[rigid-ion Morse (force field)] TiSiO4 (space group P-6m2), +1% uniaxial strain along [11-20], other dimensions held: energy relative to the unstrained cell = 0.987 meV/atom, uniaxial stress, positive in tension = 1.571 GPa
[DFT-LDA] alpha-GaPO4 (space group P3121): lattice constant a = 4.831 Å, lattice constant c = 10.96 Å, density = 3.702 g/cm³, mean distance to the nearest neighbour = 1.580 Å, shortest distance from O to its first shell of neighbours = 1.535 Å, longest distance from O to its first shell of neighbours = 1.536 Å; vs measured: a = 4.873, c = 11.032 Å (173 K, diffraction), density 3.57 g/cm³ (α-quartz homeotype, single crystal, 298 K)
[revPBE] GaIn5Te2Se4, 2D sheet, -3% biaxial strain in its plane (remark: doubtful): ionization energy = 4.85 eV
[DFT (PBEsol)] Ba2AlTaO6 (barium aluminum tantalate) (space group P4/mmm): volume = 12.8 Å³/atom